First-principles data

[vdW-DF-C09] inverse Heusler Ti₂FeGa (space group F-43m, cubic), +2.4% uniaxial strain along [111]: calculated energy band gap = 0.0 eV
[vdW-DF3-opt2] ordered Cd₀.₂Zn₀.₈Se₀.₆Te₀.₄ (space group Cm, monoclinic), -0.8% biaxial strain in the (001) plane: calculated energy band gap = 0.5 eV
[PBEsol] Sc₅Sb₄Se (space group I4/m, tetragonal), +0.75% uniaxial strain along [100]: calculated energy band gap = 0.0 eV
[PBEsol] ordered SnS₀.₃₇₅Se₀.₅Te₀.₁₂₅ (space group P4/mmm, tetragonal), on the lattice of Pb8S3Se4Te: calculated energy band gap = 0.0 eV
[r2SCAN] V₂MnSn₅Si (space group C2, monoclinic), +1.2% biaxial strain in the (001) plane: calculated energy band gap = 0.0 eV
[r2SCAN] germanium disulphide (space group P4₁2₁2, tetragonal): calculated energy band gap = 2.1 eV [measured: GeS2 (amorphous): optical gap = 3.07 eV]
[HSE06] caesium hexafluoromanganate(IV) (space group P-3m1, trigonal), -2% biaxial strain in the (0001) plane: calculated energy band gap = 5.4 eV
[r2SCAN] yttrium oxytelluride (space group I4/mmm, tetragonal): calculated energy band gap = 1.4 eV
[r2SCAN-L] CuGa3 (space group Cmmm): calculated energy band gap = 0.0 eV
[r2SCANh] ecandrewsite (zinc metatitanate): calculated energy band gap = 4.4 eV [measured: band gap = 3.06 eV]
[HSE06] rhombohedral LaAlO3 (space group R-3c): calculated energy band gap = 5.5 eV [measured: band gap = 5.6 eV (single crystal, optical measurement)]
[r2SCANh] CClP (space group I4mm), at 1.5 GPa: calculated energy band gap = 3.6 eV
[HSE03] Sr₂Ni₆Sn (space group C2/m, monoclinic), -1% uniaxial strain along [100]: calculated energy band gap = 0.0 eV
[PBEsol] ordered Ta₀.₅Nb₁.₅CN (space group P3m1, trigonal): calculated energy band gap = 0.0 eV
[r2SCAN] SnPtS4 (space group Imma), on the lattice of SnPtSe4: calculated energy band gap = 1.1 eV
[HSE06] Ba₂Bi₂O₅ (space group Ima2, orthorhombic): calculated energy band gap = 2.3 eV
[r2SCAN] ordered Al₀.₇₅Ga₀.₂₅PS₃Se (space group P1, triclinic), -1% biaxial strain in the (001) plane: calculated energy band gap = 2.4 eV
[SCAN+rVV10] Sr₂Sc₂O₅ (space group P4/mmm, tetragonal), -1% uniaxial strain along [100]: calculated energy band gap = 2.4 eV
[PBEsol] molybdenum monophosphide (space group P-6m2, hexagonal), +1.2% shear strain between [11-20] and [0001]: calculated energy band gap = 0.0 eV [measured: unstrained MoP (P-6m2): band gap = 0 eV (a metal, no gap)]
[HSE06] Hf₄Ru₃Zn (space group P4/mmm, tetragonal), at 2 GPa: calculated energy band gap = 0.0 eV
[HSEsol] Sr2Cu2Al (space group R-3m): calculated energy band gap = 0.0 eV
[LDA+SOC] Ni₃Au₂Zn₃ (space group P-4m2, tetragonal), -0.75% uniaxial strain along [001]: calculated energy band gap = 0.0 eV
[HSE06] cadmium difluoride (space group Pnma, orthorhombic), +3% biaxial strain in the (010) plane, other dimensions held: calculated energy band gap = 4.8 eV [measured: unstrained CdF2 (Fm-3m): band gap = 8.0 eV (approximate)]
[SCAN+rVV10] ZrPt₃Se₅Te₃ (space group P3m1, trigonal): calculated energy band gap = 0.0 eV